| formula | symmetry | system | expt. | method | result |
|---|---|---|---|---|---|
| HfPdMnGa | F-43m | - | - | HSE06 | E_f -0.15 eV/atom |
| SrIn₄Ge₃ | P4/mmm, No. 123 | - | - | SevenNet-0 (machine-learned potential) | volume 27.3 Å^3/atom |
| C₂₄H₂₀O₄ | P2₁/c, No. 14 | external pressure of 4 GPa | C24H20O4 (P21/c) at ambient pressure: volume 9.59 Å³/atom (270 K, diffraction) | r2SCAN+D4 | volume 7.6 Å^3/atom |
| YTaN₂O | Fmmm, No. 69 | using the LaTaN₂O cell parameters | unstrained YTaN2O (alloy, Pnma): band gap 2.1 eV (diffuse reflectance) | DD-RSH-CAM | computed smallest valence-to-conduction band gap at the same k-point 1.906 eV |